First-principles data

| compound | space group | system | method | remark | result | experiment |
|---|---|---|---|---|---|---|
| Sb3Se4 | R-3m | - | vdW-DF | - | average volume per atom 30.4 Å3/atom | - |
| Al2 Cu1 P1 Te2 | No. 119 | - | HSE06 hybrid DFT | - | average volume per atom 25.0 Å3/atom | - |
| Cd3SnSeTe3 | R3m | - | DFT-LDA | - | enthalpy of formation -0.31 eV/atom | - |
| C4H16Cl6N2Pt | No. 71 | -2.4% axial strain in the [100] direction | r²SCAN+D3(BJ) | - | maximum distance from Pt to its first-shell neighbors 2.340 Å; average transverse strain 0.612 % | - |
| niobium tetratelluride | No. 124 | +2.25% axial strain in the [001] direction | TM | - | average volume per atom 29.1 Å3/atom | unstrained NbTe4 (P4/mcc): volume 28.88 Å³/atom (diffraction) |
| Ca6 Cl6 O2 S1 | No. 162 | - | rVV10 | - | electron effective mass 0.83 m0 | - |
| Ag1 Co2 Cu2 | No. 107 | - | DFT (PBEsol) | - | net magnetization 0.61 Bohr magnetons per atom | - |
| Fe2 Mg1 O9 Sr3 | No. 164 | - | PBEsol+U | - | net magnetization 0.00 Bohr magnetons per atom | - |
| Co2 Fe3 Mn6 Ni1 | No. 8 | Cm-type order, 67% pairs of dissimilar atoms | DFT (PBEsol) | - | average DOS within approximately ±0.4 eV of the Fermi level 1.323 states/eV per atom | - |
| VOCl | - | sheet, +4.8% biaxial strain in its plane | DFT (PBEsol) | - | work function Φ 5.59 eV | - |
| Al3 Ir2 Ru1 Sc3 | No. 189 | in the unit cell of Sc3RuIr2Ga3 | r2SCAN meta-GGA | doubtful | average DOS within approximately ±0.2 eV of the Fermi level 0.738 states/eV per atom | - |
| Hf2FeIn | P4/mmm | - | PBEsol+SOC | - | net magnetization 0.17 Bohr magnetons per atom | - |
| zincblende Sn0.5Ge0.5 | - | - | r2SCAN meta-GGA | - | calculated density 5.525 g/cm^3; nearest-neighbor distance averaged over all atoms 2.653 Å; lattice parameter a 6.127 Å; closest interatomic contact involving tin 2.653 Å | - |
| Co1 Ni3 | No. 139 | - | PET-OMat-S (machine-learned potential) | - | enthalpy of formation 0.01 eV/atom | - |
| wolframite-type magnesium molybdate | - | - | HSE06 hybrid DFT | - | computed band gap 3.93 eV | MgMoO4 (C2/m): optical gap 4.97 eV (the energy at which the edge's Urbach tails converge, from 100 to 500 K, by optical absorption, on a single crystal) |
| Mg1 S4 Ta2 | No. 44 | - | HSE06 hybrid DFT | - | computed band gap 0.53 eV | - |
| vanadium carbide | No. 187 | - | DFT (PBEsol) | - | polycrystalline longitudinal elastic wave velocity vl 9.219 km/s; polycrystalline transverse sound velocity 5.114 km/s; Debye temperature from elastic wave velocities 814.2 K | - |
| C18H16N2O4 | No. 2 | under 1.5 GPa pressure | r²SCAN+D3(BJ)-ATM | doubtful | direction-averaged hole mass mh (harmonic mean) 4.072 m0 | - |
| O2 Sc6 Sn1 Zr1 | No. 8 | - | MACE-MPA-0 (machine-learned potential) | without LO-TO splitting | highest optical phonon frequency at Γ 429 cm⁻¹ | - |
| carbon dioxide-III | - | - | SCAN+rVV10 | - | enthalpy of formation -1.36 eV/atom | - |
| Br3 Cs1 Hf1 | No. 194 | in the unit cell of CsHfI3 | DFT-LDA | - | average DOS within approximately ±0.2 eV of the Fermi level 0.645 states/eV per atom | - |
| Ba2 Cd1 Mg4 Ni2 Zn1 | No. 99 | in the unit cell of Ba2Mg4Au2ZnCd | DFT (PBEsol) | doubtful | average DOS within approximately ±0.4 eV of the Fermi level 0.691 states/eV per atom | - |
| fluorine | No. 139 | - | HSE06 hybrid DFT | - | computed band gap 0.00 eV | - |
| ordered GeS0.5Se1.5 | No. 6 | - | DFT-LDA | - | average DOS within approximately ±0.2 eV of the Fermi level 0.282 states/eV per atom | - |